Computed values

| Crystal | Symmetry | measured | Theory | V/N [Å^3/atom] |
|---|---|---|---|---|
| HfTaN | #129 | - | DFT-PBEsol | 13.8 |
| BaS3 | P-421m | BaS3 (P21212): volume 24.16 Å³/atom (diffraction) | DFT-r2SCAN | 25.2 |